Crystal, Symmetry, Case, Method, Volume [Å³ per atom], expt.
Bi4Se7S, Cm, -, rev-vdW-DF2, 27.3, -
Ca4CuO5, I4/m, -, PBEsol, 12.7, -
BaTaNO2, Imma, -, HSE06, 13.7, -
Cu3Li, Pm-3m, -, LDA, 10.8, -
Mg6MnAs2, P-62m, -, TM, 19.5, -
Y4GaScN6, C2/m, -, HSE06, 13.3, -
full-Heusler ZrCo2Ga, -, -, PBEsol, 13.3, -
Ti5Al, Cmmm, -, PET-MAD-S 1.6 (machine-learned potential), 16.9, -
Ti2V4MoWC4, Cm, -, MACE-MPA-0 (machine-learned potential), 11.8, -
Ti2Zr2O, P4/mmm, -, LAK, 17.4, -
In5GaP5As, P3m1, -, PET-OMAD-S (machine-learned potential), 25.0, -
W2MoO6, P-31m, -, r2SCAN, 10.9, -
galena (PbS), Fm-3m, -, AM05, 26.0, "volume = 25.98 Å³/atom (200 K, diffraction)"
TiW2CrN4, P-6m2, -, PBEsol, 9.5, -
K3AuSn4, Pmmn, at 1 GPa, HSE06, 35.0, -
NbPt2S4Se2, C2/m, at 3 GPa, rev-vdW-DF2, 19.0, -
C6H5IN2, P-1, -, r²SCAN+D3(BJ), 13.2, -
SiNH6F, R3m, at 1 GPa, MACE-MPA-0+D3(BJ) (machine-learned potential), 9.8, -
Sc4FeAl3, P4/mmm, -, PET-OMat-S (machine-learned potential), 18.4, -
Nb4Zn3, P6/mmm, -, r²SCAN+rVV10, 15.9, -
Ta3NbN4, Imm2, +0.5% biaxial strain in the (010) plane, r2SCAN, 10.9, -
Pt3AgCu4, Pmm2, -, r²SCAN+D3(BJ)-ATM, 13.7, -
MoPt3NiSi7, Pmm2, -, r2SCAN, 15.5, -
NbW3Se6Te2, P-6m2, -, rev-vdW-DF2, 21.9, -